Calculated properties

Zr-Ir-Cu compound ZrIr2Cu in #123 by LDA (remark: doubtful: the average over energy may be far from the value at the Fermi level itself, and can even change the other way) → DOS near EF (about ±0.4 eV) 0.725 states/eV per atom
Pd-Au compound PdAu in #221, 1 + 1 superlattice by r2SCAN (remark: doubtful: the average over energy may be far from the value at the Fermi level itself, and can even change the other way) → DOS near EF (about ±0.4 eV) 0.790 states/eV per atom
FeRuSi4 (iron ruthenium silicide) in #51, 2 + 2 superlattice by SCAN → DOS near EF (about ±0.4 eV) 0.319 states/eV per atom
Cd-Y-Al compound CdY3Al2 in #123 by HISS → DOS near EF (about ±0.4 eV) 0.369 states/eV per atom
Cu3Ni3Li2 in R-3m, 2 + 2 superlattice by r2SCAN → DOS near EF (about ±0.4 eV) 0.628 states/eV per atom, spin polarisation in the vicinity of the Fermi level -47.41 %, highest spin magnetic moment among all atomic sites 0.493 μB
MnCrB4 in P6/mmm, 2 + 2 superlattice by LDA → DOS near EF (about ±0.4 eV) 0.575 states/eV per atom, spin polarisation in the vicinity of the Fermi level -14.72 %, highest spin magnetic moment among all atomic sites 1.677 μB
SrMg2SnGe (strontium magnesium tin germanide) in #107, 3 + 3 superlattice by r2SCAN → DOS near EF (about ±0.4 eV) 0.306 states/eV per atom
HfZrGe2 (hafnium zirconium germanide) in #26, 2 + 2 superlattice by vdW-DF3-opt1 → DOS near EF (about ±0.4 eV) 0.319 states/eV per atom
Mn-Fe-Co-Pt compound MnFe3Co3Pt in #6, 2 + 2 superlattice by PBEsol → DOS near EF (about ±0.4 eV) 1.057 states/eV per atom, spin polarisation in the vicinity of the Fermi level -34.09 %, highest spin magnetic moment among all atomic sites 2.875 μB
Zr4TeSe in #12 by HSE12s → DOS near EF (about ±0.4 eV) 0.454 states/eV per atom
MnCoGe (manganese cobalt germanide) in #62 by LDA → DOS near EF (about ±0.4 eV) 0.690 states/eV per atom, spin polarisation in the vicinity of the Fermi level -23.54 %, highest spin magnetic moment among all atomic sites 2.942 μB [measured: ordered moment = 3.54 μB (for Mn, 1.2 K, neutron powder diffraction)]
UCuP2 (uranium copper phosphide) in #129 by r2SCAN → DOS near EF (about ±0.4 eV) 0.599 states/eV per atom, spin polarisation in the vicinity of the Fermi level 75.14 %, highest spin magnetic moment among all atomic sites 2.184 μB
Ta-W-Au compound Ta3W3Au2 in #148, 2 + 2 superlattice by LDA+SOC → DOS near EF (about ±0.4 eV) 0.898 states/eV per atom
Pt-Rh-Cu-Al compound Pt2Rh2CuAl3 in #47, 1 + 1 superlattice by LDA → DOS near EF (about ±0.4 eV) 0.282 states/eV per atom
NiAs-type IrSn by PBEsol → DOS near EF (about ±0.4 eV) 0.432 states/eV per atom
Ti2Ir2SiGe in #31 by PBEsol → DOS near EF (about ±0.4 eV) 0.659 states/eV per atom
VMo2Si3C6 in #156 by HSE06 → DOS near EF (about ±0.4 eV) 0.281 states/eV per atom
TaTiCo6 in I4mm, 1 + 1 superlattice by r2SCAN (remark: doubtful) → DOS near EF (about ±0.4 eV) 0.799 states/eV per atom, spin polarisation in the vicinity of the Fermi level -67.93 %, highest spin magnetic moment among all atomic sites 1.493 μB
Mg-Y-Au-Zn compound MgYAu2Zn2 in #164 by MS-PBEl → DOS near EF (about ±0.4 eV) 0.439 states/eV per atom
HfZrCu2SnSiP2 in Pmm2, 1 + 1 superlattice by LAK → DOS near EF (about ±0.4 eV) 0.158 states/eV per atom
ZrWSe4 (zirconium tungsten selenide) in #160, 2 + 2 superlattice by TM → DOS near EF (about ±0.4 eV) 0.253 states/eV per atom
ZnSnGePBi in #1 by v2-sregTM → DOS near EF (about ±0.4 eV) 0.184 states/eV per atom
Zr4S4Se3Te in #156 by HSE06+D3(BJ) → DOS near EF (about ±0.4 eV) 0.158 states/eV per atom
Mg4ZnSiAl4 in #51, 2 + 2 superlattice by MS0 → DOS near EF (about ±0.4 eV) 0.370 states/eV per atom